{"formula": "cadmium monosulfide", "sg": "No. 186", "observed": "CdS (F-43m): volume 24.81 Å³/atom (diffraction)", "xc": "DFT (PBEsol)", "V/N [Å^3/atom]": 25}